DFT results

Task: estimate the r²SCAN+rVV10 result for AuCr<sub>2</sub>Se<sub>4</sub> (space group Fd-3m).
Answer: atomic volume 21.1 Å3/atom

Q: What does HSE give for Cs3FeSe4 (space group I4/mmm) (remark: not the ground state)?
A: The atomic volume is 40.9 Å3/atom.

Task: estimate the EAM (force field) result for Co2NiAg3 (space group P3m1).
Answer: atomic volume 14.3 Å3/atom

Q: What does SevenNet-l3i5+D3(BJ) (machine-learned potential) give for As<sub>4</sub>BIn<sub>3</sub> (space group Cm)?
A: The atomic volume is 24.0 Å3/atom.

Task: estimate the SevenNet-0 (machine-learned potential) result for CsCN5O2 (space group Cc).
Answer: atomic volume 19.0 Å3/atom

Q: What does GGA-PBEsol give for Zn2SiS4 (space group I-42d)?
A: The atomic volume is 19.6 Å3/atom.

Q: What does r²SCAN give for Nb<sub>2</sub>Ta<sub>5</sub> (space group I4/mmm) (-1.5% (001) biaxial strain)?
A: The atomic volume is 17.8 Å3/atom.

Q: What does SevenNet-0 (machine-learned potential) give for PTa (space group Cmcm) (remark: doubtful: it relaxed to a cell whose proportions differ from the given one's by over 8%)?
A: The atomic volume is 15.4 Å3/atom.

Task: estimate the MACE-MPA-0 (machine-learned potential) result for Ge<sub>2</sub>Hf<sub>2</sub>PdPt (space group Pmc2<sub>1</sub>).
Answer: atomic volume 17.0 Å3/atom

Task: estimate the r²SCAN+rVV10 result for Se<sub>3</sub>SnTe<sub>5</sub>Ti<sub>3</sub> (space group P3m1).
Answer: atomic volume 27.0 Å3/atom

Task: estimate the GGA-PBEsol result for chalcopyrite AgAlSe<sub>2</sub> (space group I-42d) (-1% axial strain in the [001] direction).
Answer: atomic volume 24.0 Å3/atom
In experiments on unstrained AgAlSe2 (I-42d), the volume is 23.83 Å³/atom (diffraction).

Q: What does PBEsol+D3(BJ) give for CdSe<sub>2</sub>Zn (space group P3m1)?
A: The atomic volume is 24.3 Å3/atom.

Q: What does rev-vdW-DF2 give for NaCl-type InP?
A: The atomic volume is 21.0 Å3/atom.
In the lab, InP (F-43m) shows a volume of 25.41 Å³/atom (diffraction).

Task: estimate the PET-OMat-S (machine-learned potential) result for O<sub>7</sub>Sn<sub>2</sub>Ta<sub>2</sub> (space group C2/m) (+1% (001) biaxial strain).
Answer: atomic volume 14.5 Å3/atom
Measurements on unstrained O7Sn2Ta2 (Fd-3m) find a volume of 13.04 Å³/atom (diffraction).

Task: estimate the GGA-PBEsol result for Li3NbS3Se (space group R3m).
Answer: atomic volume 27.7 Å3/atom

Q: What does r²SCAN give for CuNaNiSe<sub>2</sub> (space group Cm)?
A: The atomic volume is 18.6 Å3/atom.

Task: estimate the vdW-DF3-opt2 result for HfTiFe3As2 (space group R3m).
Answer: atomic volume 13.4 Å3/atom

Task: estimate the PET-OMat-S (machine-learned potential) result for Fe2Pt3Ni3 (space group Cm).
Answer: atomic volume 13.1 Å3/atom

Q: What does HSE give for Ca3NbAu4 (space group P4/mmm)?
A: The atomic volume is 22.1 Å3/atom.

Task: estimate the MACE-MPA-0 (machine-learned potential) result for Ca<sub>3</sub>Cd (space group Cmcm).
Answer: atomic volume 35.9 Å3/atom

Task: estimate the r²SCAN+D3(BJ) result for AuCl3 (space group P21/c) (at 2 GPa).
Answer: atomic volume 23.3 Å3/atom
When AuCl3 (P21/c) at ambient pressure is measured, the volume is 26.81 Å³/atom (diffraction).

Q: What does HSE give for NiPt<sub>2</sub>Si<sub>3</sub> (space group R3m)?
A: The atomic volume is 15.2 Å3/atom.

Task: estimate the HSE result for BaGa2P2O7 (space group R32) (remark: doubtful: the cell's symmetry or starting geometry may have kept it from a lower structure).
Answer: atomic volume 17.0 Å3/atom

Q: What does HSE give for Cd<sub>2</sub>CuGaS<sub>4</sub> (space group I-42m)?
A: The atomic volume is 22.1 Å3/atom.